First-principles data

| compound | symmetry | functional | volume [Å³ per atom] | measured |
|---|---|---|---|---|
| NiAs-type magnesia | - | r²SCAN | 9.5 | MgO (Fm-3m): volume = 9.31 Å³/atom (296 K, diffraction) |
| trigonal SrLaAu₂P₂ | P-3m1 | vdW-DF-cx | 22.6 | - |